| Crystal | Symmetry | System | Functional | Remark | Result | experiment |
|---|---|---|---|---|---|---|
| Li5Br4F | R-3m | - | HSE06 | - | lowest zone-centre optic mode frequency (negative when imaginary) -190.4 1/cm | - |
| Sn3SeS5 | R3 | -0.75% axial strain in the [11-20] direction | DSH | - | calculated minimum direct energy gap 2.531 eV | - |
| C2F4S2 | P21/c | - | ωB97X | - | calculated minimum direct energy gap 9.835 eV | - |
| KRbTl2O2 | Cm | -1.6% biaxial strain in the (010) plane | r²SCAN | - | strain-induced change in total energy 2.020 meV per atom; average in-plane normal stress (+ tensile, − compressive) -0.835 GPa | - |
| Cu2TaMg | Fm-3m | - | BEEF-vdW | - | lowest zone-centre optic mode frequency (negative when imaginary) 142.1 1/cm | - |
| ordered CdS0.5Te0.5 | P-4m2 | uniaxially strained by +3.6% along [100], zero transverse strain | HSE06 | - | calculated electronic band gap 1.21 eV | - |
| Pt3Mg2Ca | P4/mmm | - | HSE06 | - | average volume per atom 17.0 A^3/atom | - |
| ordered In0.4Ga0.6P0.4As0.6 | Imm2 | +2% biaxial strain in (001), no Poisson relaxation | v2-sregTM | - | calculated electronic band gap 0.41 eV | - |
| lithium nickel oxide | P21/c | - | r²SCAN | - | crystallographic density Dx 4.862 g cm⁻³; mean nearest-neighbor separation 1.921 Å; lattice parameter a 4.911 Å; b-axis lattice constant 2.916 Å; lattice parameter c 4.882 Å; conventional unit cell angle β 107.5 deg | LiNiO2 (R-3m): density = 4.78 g/cm³ |
| BiZr4Ti4Sb3 | Amm2 | - | SOGGA | - | average volume per atom 20.5 A^3/atom | - |
| VTe2 | R3m | on the lattice of TaTe2 | r²SCAN+rVV10 | - | density of states N(E) averaged over approximately EF ± 0.2 eV 0.269 states/eV per atom; average vF 2.075 10⁵ m/s; spin polarisation in the vicinity of the Fermi level 76.33 %; maximum atom-resolved spin moment 1.356 Bohr magnetons | - |
| YZnSn2 | P4/nmm | +1% biaxial strain in the (001) plane, other dimensions held | GGA-PBEsol | - | lowest zone-centre optic mode frequency (negative when imaginary) 53.87 1/cm | - |
| ordered Sr0.5Ca0.5BiO3 | R3 | -1.5% (10-10) biaxial strain | PET-MAD-S 1.6 (machine-learned potential) | - | strain-induced change in total energy 3.194 meV per atom; average in-plane normal stress (+ tensile, − compressive) -2.256 GPa | - |
| AlKRbF5 | Pmmm | [010], [100] shear strain component = +1.5% | r²SCAN | - | lowest zone-centre optic mode frequency (negative when imaginary) 73.87 1/cm; mean electronic dielectric constant ε∞ 1.838; directionally averaged long-wavelength refractive index 1.356 | - |
| Bi2Sn2Te5 | Cm | - | B1WC | - | average volume per atom 33.5 A^3/atom | - |
| Al2Sc5N7 | R-3m | +0.5% (0001) biaxial strain | r²SCAN | - | average volume per atom 10.6 A^3/atom | - |
| K2InBr5 | C2 | - | MACE-MPA-0 (machine-learned potential) | - | enthalpy of formation -1.47 eV per atom | - |
| SnRbS2F | P21/m | - | r²SCAN | doubtful | directional harmonic mean hole mass ⟨1/mh*⟩⁻¹ 2.582 m0 | - |
| Au5Pt | Cmmm | - | HSE06 | - | density of states N(E) averaged over approximately EF ± 0.2 eV 0.229 states/eV per atom | - |
| CoSnGe | F-43m | - | r²SCAN | - | electron-phonon coupling parameter 0.498; electronic MFP λe (T = 300 K) 5.767 nm | - |
| dinickel boride | I4/mcm | +1.2% axial strain in the [001] direction | PET-OMAD-S (machine-learned potential) | - | average volume per atom 8.5 A^3/atom | unstrained Ni2B (I4/mcm): volume = 8.82 Å³/atom (diffraction) |
| ordered Ti0.75Zr0.25 | P-6m2 | - | HISS+SOC | - | calculated electronic band gap 0.00 eV | Ti0.75Zr0.25 (alloy, α (hcp), P63/mmc): band gap = 0 eV (a metal, no gap) |
| CaLa2In | P4/mmm | - | GGA-PBEsol | doubtful: the cell is unstable against strain in DFT | elastic constant C11 22.84 GPa; elastic constant C12 65.53 GPa; elastic constant C13 26.47 GPa; elastic constant C33 40.07 GPa; elastic constant C44 25.80 GPa | - |
| TlAuI4 | C2/m | - | r²SCAN+rVV10 | - | max. Γ phonon freq. (computed cell) 187.2 1/cm | - |
| ordered Ca2Mg0.5Cd0.5Pd2 | C2/m | - | r²SCAN | - | enthalpy of formation -0.67 eV per atom | - |
| MgLuNO | P4/mmm | +3% biaxial strain in (110), no Poisson relaxation | LDA | - | calculated minimum direct energy gap 0.834 eV | - |
| indium(I) selenide | P-3m1 | cell parameters taken from In2Te | PET-OMAD-S (machine-learned potential) | without LO-TO splitting | ω_max(Γ) 102 1/cm | - |
| HfHgCl6 | R-3 | +3% axial strain in the [0001] direction | HSE06 | - | calculated electronic band gap 3.33 eV | - |
| GaAlS3 | Cc | - | GGA-PBEsol | - | directional harmonic mean hole mass ⟨1/mh*⟩⁻¹ 1.347 m0; VRH shear modulus G 24.47 GPa; modulus of elasticity (Hill average) 59.27 GPa; max. Γ phonon freq. (computed cell) 489.3 1/cm; mixing energy relative to Ga2S3 and Al2S3 in the Cc structure 2.659 meV per atom; Poisson's ratio (Hill) 0.211 | - |
| PdLaGeP | P4/nmm | - | r²SCAN | - | density of states N(E) averaged over approximately EF ± 0.2 eV 0.429 states/eV per atom | - |
| LuSH | P63/mmc | - | PET-OMat-S (machine-learned potential) | - | lowest zone-centre optic mode frequency (negative when imaginary) 88.02 1/cm | - |
| Zr2GeSi2 | C2/c | - | TM | - | density of states N(E) averaged over approximately EF ± 0.2 eV 0.323 states/eV per atom | - |